MACE-MPA-0 (machine-learned potential) gives Lu2NbVCo8 (P-4m2) (1 + 1 superlattice) a mean atomic volume of 13.7 Å^3/atom.
r2SCAN predicts that La2MgCN (Cmmm) ((1,1) superlattice) has a mean atomic volume of 20.3 Å^3/atom.
r2SCAN+D3(BJ) predicts that Nb3TaTiMo2 (R3m) (1 + 1 superlattice) has a mean atomic volume of 16.8 Å^3/atom.
PBEsol predicts that V2TaZrGe2 (P4mm) has a mean atomic volume of 15.7 Å^3/atom.
r2SCAN gives ordered CaCuAs0.5Sb0.5 (Pmma) a mean atomic volume of 21.7 Å^3/atom.
MACE-MPA-0 (machine-learned potential) gives Ga2In2PN2Sb (P-4) ((2,2) superlattice) a mean atomic volume of 19.7 Å^3/atom.
HSE06 gives Pt3CuRhTa (R3m) a mean atomic volume of 15.2 Å^3/atom.
MACE-MPA-0 (machine-learned potential) gives Pd2NiPtSi2 (P-4m2) (1 + 1 superlattice) a mean atomic volume of 14.1 Å^3/atom.
PET-MAD-S 1.6 (machine-learned potential) gives ordered Si0.5Ge0.5O2 (P2221) ((2,2) superlattice) a mean atomic volume of 15.3 Å^3/atom.
PET-MAD-S 1.6 (machine-learned potential) predicts that NbHfMgC (P2/c) ((2,2) superlattice) has a mean atomic volume of 16.7 Å^3/atom.
PBEsol predicts that ordered V2CSn0.5Ge0.5 (P-3m1) ((2,2) superlattice) has a mean atomic volume of 12.3 Å^3/atom.
PBEsol predicts that LaScAl4 (F-43m) (1 + 1 superlattice) has a mean atomic volume of 20.0 Å^3/atom.
PBEsol predicts that Heusler Co2MnGa (Fm-3m) has a mean atomic volume of 11.2 Å^3/atom.
r2SCAN predicts that NiPtIr2 (I-4m2) has a mean atomic volume of 13.6 Å^3/atom.
r2SCAN predicts that ordered Na0.5Li0.5CaCl3 (R3) ((2,2) superlattice) has a mean atomic volume of 24.7 Å^3/atom.
When Mo3Si (Pm-3n) is measured, the volume is 14.64 Å³/atom (diffraction). PBEsol gives A15 trimolybdenum silicide a mean atomic volume of 14.4 Å^3/atom.
HSE06+D3 predicts that TiCl2Br2 (P2/c) has a mean atomic volume of 29.0 Å^3/atom.
SevenNet-l3i5 (machine-learned potential) gives Co2PtCuO4 (P2/m) ((1,1) superlattice) a mean atomic volume of 10.8 Å^3/atom.
PBEsol predicts that RuKCsI6 (R-3m) ((2,2) superlattice) has a mean atomic volume of 37.5 Å^3/atom.
PBEsol gives Cu2HgSbSe4 (I-42m) a mean atomic volume of 24.8 Å^3/atom.
As measured, CuAsS (Pnma) has a volume of 19.37 Å³/atom (diffraction). MACE-MPA-0 (machine-learned potential) predicts that lautite (CuAsS) has a mean atomic volume of 20.1 Å^3/atom.
PET-OMat-S (machine-learned potential) gives MgAgY2 (Fm-3m) a mean atomic volume of 25.7 Å^3/atom.
PBEsol predicts that ordered TiTaGe0.5Si0.5 (P4mm) has a mean atomic volume of 15.6 Å^3/atom.
PBEsol predicts that ordered CaAlGaSn0.5Ge0.5 (Cmm2) ((2,2) superlattice) has a mean atomic volume of 20.5 Å^3/atom.